First-principles data

Ba6Au3Cu9Zn2As10 (P2) (far pair) was studied in DFT-r2SCAN, where its density of electronic states g(E) within roughly 0.4 eV on either side of the Fermi level equals 0.285 states/eV per atom.

VTe3 (P21/m) was studied in rev-vdW-DF2, where its average interlayer spacing equals 9.611 Å.

La3Co2Ge4 (010) (C2/m) (8.3 Å film) was studied in DFT-HSE06, where its calculated electronic band gap equals 0.00 eV.

Within DFT-HSE06, the (10-11) surface of V (Im-3m) (10.2 Å film) is found to have a calculated electronic band gap of 0.00 eV. When bulk V (Im-3m) is measured, the band gap is 0 eV (a metal, no gap).

K2VBr6 (Fm-3m) was studied in DFT-r2SCAN, where its mean atomic volume equals 30.5 Å³ per atom.

Within r²SCAN+SOC, vanadium-site Ta (site 3 of 3) in V10Si6C (P-31m) (1 in 20) is found to have a substitutional energy of -0.17 eV.

Within DFT-HSE06, a neutral La-on-Al antisite (5-fold site) in La2Ag4ZnAl3 (C222) (30-atom cell, from the pure elements) (remark: doubtful: it includes the strain energy of another functional's geometry) is found to have an E_form of 1.83 eV.

Sn-site Bi in Rh4Zn2SnSi (P4/mmm) (1 in 4) was studied in r²SCAN+D3(BJ), where its substitutional energy equals 1.73 eV.

Li-site Cd in Li2CaGe (Fm-3m) (1 in 32) was studied in DFT-HSE06 (remark: doubtful: it includes the strain energy of another functional's geometry), where its substitutional energy equals 1.42 eV.

C-site B (next to 2 Nb and 2 Si) in NbSi2C3 (Cm) (1 in 15) was studied in TM, where its density of electronic states g(E) within roughly 0.4 eV on either side of the Fermi level equals 0.286 states/eV per atom.

Within DFT-PBEsol, NH4At (110) (P-43m) (12.3 Å film) is found to have an E_vac − E_CBM of 2.54 eV.

Within DFT-r2SCAN, the (001) surface of Ti5Ru6Sb (Immm) (13.0 Å film) is found to have a density of electronic states g(E) within roughly 0.2 eV on either side of the Fermi level of 0.589 states/eV per atom.

Mn substituting for Ni (next to 12 Ni) in Pd3Ni5 (R-3m) (20% Mn) was studied in DFT-PBEsol, where its density of electronic states g(E) within roughly 0.4 eV on either side of the Fermi level equals 1.461 states/eV per atom, its spin polarization around the Fermi energy equals -34.95 %, its cell spin magnetic moment equals 6.492 μB and its maximum site-projected spin moment equals 2.894 μB.

Within DFT (LDA), Ga-site Cd (site 1 of 3) in InGa3Al2N6 (P3m1) (1 in 12) (remark: doubtful: it includes the strain energy of another functional's geometry) is found to have a substitutional energy of 3.66 eV.

Sc2SbS (Pnma) was studied in PET-MAD-S 1.6 (machine-learned potential), where its modulus of rigidity (Hill average) equals 49.65 GPa, its Young's modulus (Voigt–Reuss–Hill average) equals 123.0 GPa, its Poisson's ratio (Voigt–Reuss–Hill average) equals 0.238, its polycrystalline longitudinal sound velocity equals 5.609 km/s, its transverse sound velocity v_t of the polycrystalline aggregate equals 3.288 km/s and its Debye temperature derived from elastic moduli equals 387.1 K.

Within SevenNet-l3i5 (machine-learned potential), CaRhFeAsP (C2) is found to have a formation energy referenced to the I-4m2 phases of CaRhFeP2 and CaRhFeAs2 of -19.86 meV atom⁻¹.

S-site P (site 3 of 3) in Ag3TeS3 (P21/m) (1 in 12) was studied in vdW-DF-cx, where its density of electronic states g(E) within roughly 0.4 eV on either side of the Fermi level equals 0.206 states/eV per atom.

orthorhombic BaSi2 was studied in TPSS, where its calculated largest gap near E_F equals 0.866 eV and its calculated energy of the lowest unoccupied state relative to the highest occupied state equals 0.866 eV. In the lab, it shows a band gap of 1.24 eV (diffuse reflectance).

Within DFT-HSE06, Mg2In7 (0001) (P-31m) (14.4 Å film) is found to have a calculated electronic band gap of 0.00 eV.

Within r²SCAN+D3(BJ)-ATM, a neutral Ca self-interstitial in CaIn2Ga2 (I4/mmm) (25-atom cell) is found to have a density of electronic states g(E) within roughly 0.4 eV on either side of the Fermi level of 0.360 states/eV per atom.

FeRh2In (110) (Fm-3m) (4.4 Å film) was studied in DFT-PBEsol, where its WF equals 4.66 eV.

Within DFT-r2SCAN, a thin film exposing the (100) face of YAu (about 11 Å thick, with Co for the outermost Au) is found to have a net magnetization of 0.18 Bohr magnetons per atom.

Neutral Ni on the In site in NiAgIn4 (P4/mmm) (24-atom cell) was studied in DFT-HSE06, where its density of electronic states g(E) within roughly 0.4 eV on either side of the Fermi level equals 0.370 states/eV per atom.

Within DFT-PBEsol, a neutral O interstitial in NiAuZn6 (P4/mmm) (32-atom cell, from the pure elements) (remark: doubtful: the cell's symmetry or starting geometry may have kept it from a lower structure) is found to have an E_form of 0.41 eV.

Ba4Ca5 (I4/mmm) was studied in r²SCAN+D4, where its density of electronic states g(E) within roughly 0.4 eV on either side of the Fermi level equals 1.445 states/eV per atom.

Sb-site Pb in SrPdSb (P63/mmc) (1 in 8) was studied in DFT-r2SCAN, where its cell length a equals 4.567 Å, its length of lattice vector c equals 9.113 Å, its avg. dopant–NN distance (3 neighbors) equals 2.652 Å and its volume change per atom equals 0.279 %.

Cd-site Hg in K2NaCdF6 (I4/m) (1 in 4) was studied in DFT-HSE06, where its density of electronic states g(E) within roughly 0.4 eV on either side of the Fermi level equals 0.499 states/eV per atom.

La-site Gd in LaO2 (Immm) (1 in 10) was studied in DFT-r2SCAN, where its cell spin magnetic moment equals 7 μB and its maximum site-projected spin moment equals 6.918 μB.

Within DFT-PBEsol, a thin film exposing the (100) face of Pd2AuIn2 (about 11 Å thick (on the ordered crystal's own axes), with Sn for the outermost In) is found to have an average nearest-neighbor distance ⟨d_NN⟩ of 2.730 Å, an out-of-plane distance between the outermost atoms of 9.597 Å and a distance from a substituent to the closest unsubstituted atom of the slab of 2.795 Å.

A neutral Ga vacancy in Sc3GaO6 (Cmc21) (40-atom cell, from the pure elements) was studied in DFT (LDA) (remark: doubtful: it includes the strain energy of another functional's geometry), where its E_form equals 8.90 eV.

Within r²SCAN+rVV10, Si-site Be (site 1 of 2) in β-FeSi2 (3.12% Be) (remark: doubtful: the moment doesn't fit the electron count, so bands are partly filled on this k-mesh) is found to have a calculated largest gap near E_F of 0.533 eV and a calculated energy of the lowest unoccupied state relative to the highest occupied state of 0.000 eV. Experiment gives FeSi2 (β, Cmce) a band gap of 0.83 eV (single crystal, indirect, p-type, extrapolated to 0 K, exciton binding energy of 12.6 meV assumed, optical absorption).

C substituting for N in Zr2InN (P63/mmc) (1 in 8) was studied in DFT (LDA), where its density of electronic states g(E) within roughly 0.4 eV on either side of the Fermi level equals 0.400 states/eV per atom.